## ZB gallium arsenide
GGA-PBEsol results
volume: 22.7 Å³ per atom
lab value: volume = 22.59 Å³/atom (diffraction)

## WV₃S₈ (P6̄m2)
rVV10 results
volume: 18.1 Å³ per atom